First-principles data

Compound	Symmetry	Case	experiment	Functional	Remark	Result
α-sodium hydroxide	-	-	refractive index = 1.472 (orthorhombic, at 589 nm, greatest principal value)	PBE	-	mean high-frequency relative permittivity 2.337; direction-averaged n(0) 1.529
aluminum titanate (Al2TiO5)	Cmc21	-	-	PBEsol	-	longest center-to-vertex distance in the Ti coordination polyhedron 2.148 Å
Ag2TiWS6	R3	-	-	rev-vdW-DF2	doubtful: it includes the strain energy of another functional's geometry	enthalpy of formation -0.61 eV per atom
rubidium niobate (RbNbO3)	P4mm	-	RbNbO3 (P-1): volume = 17.24 Å³/atom (diffraction)	SevenNet-l3i5+D3(BJ) (machine-learned potential)	-	volume 16.7 A^3/atom
C3Si	P3m1	-	-	PBEsol	-	volume 8.1 A^3/atom
InBiS2	P-6m2	pressure: 1.5 GPa	-	r2SCAN+SOC	-	average vF 4.065 10⁵ m/s
WSSe	-	freestanding sheet	-	SCAN	-	calculated VBM–CBM gap 1.83 eV
simple cubic bismuth	Pm-3m	pressure: 0.5 GPa	Bi (R-3m) at ambient pressure: bulk modulus = 31.5 GPa (300 K)	WC	-	bulk modulus K 56 GPa
SrCaSn2O6	P4/mmm	-	-	r2SCAN	-	mass density 5.784 g cm⁻³; average nearest-neighbor distance 2.185 Å; unit-cell edge length a 4.045 Å; c-axis lattice parameter 8.089 Å; Ca-site bond length averaged over the 12 nearest neighbours 2.844 Å
Nd2VB2	Pnma	-	-	PBE	-	enthalpy of formation 0.21 eV per atom
Rb4CuPBr3	P-6m2	at 1 GPa	-	PBE	-	volume 39.3 A^3/atom
TaTi3Si8	Pmm2	-	-	PBEsol	-	enthalpy of formation -0.60 eV per atom
AlBN2	P-6m2	-	-	LDA	doubtful: it includes the strain energy of another functional's geometry	enthalpy of formation -0.59 eV per atom
1T-hafnium diselenide	-	ε_biax = +0.8% in the (0001) plane	-	PET-OMAD-S+D3(BJ) (machine-learned potential)	without LO-TO splitting	maximum zone-center phonon frequency (no LO-TO splitting) 221 cm⁻¹
TiCu	P-6m2	-	TiCu (amorphous): Young's modulus = 96.7 GPa (293 K)	EAM (force field)	doubtful: it relaxed to a cell whose proportions differ from the given one's by over 8%	GH 33.45 GPa; Young's modulus (Voigt–Reuss–Hill average) 89.95 GPa; C11 137.2 GPa; C12 93.71 GPa; C13 55.72 GPa; C33 184.4 GPa
Sc5AlN6	P31m	-	-	PBEsol	-	C13 105.2 GPa; C33 285.3 GPa; C44 132.8 GPa; ν_VRH 0.320; longitudinal wave speed cL in a polycrystal 8.495 km s⁻¹; shear sound speed (polycrystalline) 4.370 km s⁻¹
Mg4GeSiO8	F-43m	-	-	MACE-MPA-0 (machine-learned potential)	-	lowest zone-center optical phonon frequency (negative if imaginary) 190.8 cm⁻¹
SI	Aea2	-	-	rev-vdW-DF2	-	calculated minimum vertical band gap 1.359 eV
wurtzite-stannite MgCu2SiSe4	-	-	-	LDA	-	direction-averaged hole mass mh (harmonic mean) 0.330 m_e
TaSbO5	Pm	-	-	PBE	-	mass density 6.426 g cm⁻³; average nearest-neighbor distance 1.938 Å; unit-cell edge length a 3.895 Å; lattice parameter b 3.863 Å; c-axis lattice parameter 6.819 Å; lattice parameter β (conventional cell) 105.5 degrees
GaAl5P6	Pmm2	-	-	PBE0	-	calculated minimum vertical band gap 2.957 eV
TiSi7C8	P3m1	-	-	HSE06	-	calculated VBM–CBM gap 1.55 eV
InGa3P4	R3m	-	-	PBE+D3(BJ)	-	electron effective mass 0.10 m_e
Ga3P2As	P3m1	-	-	PBEsol	-	enthalpy of formation -0.37 eV per atom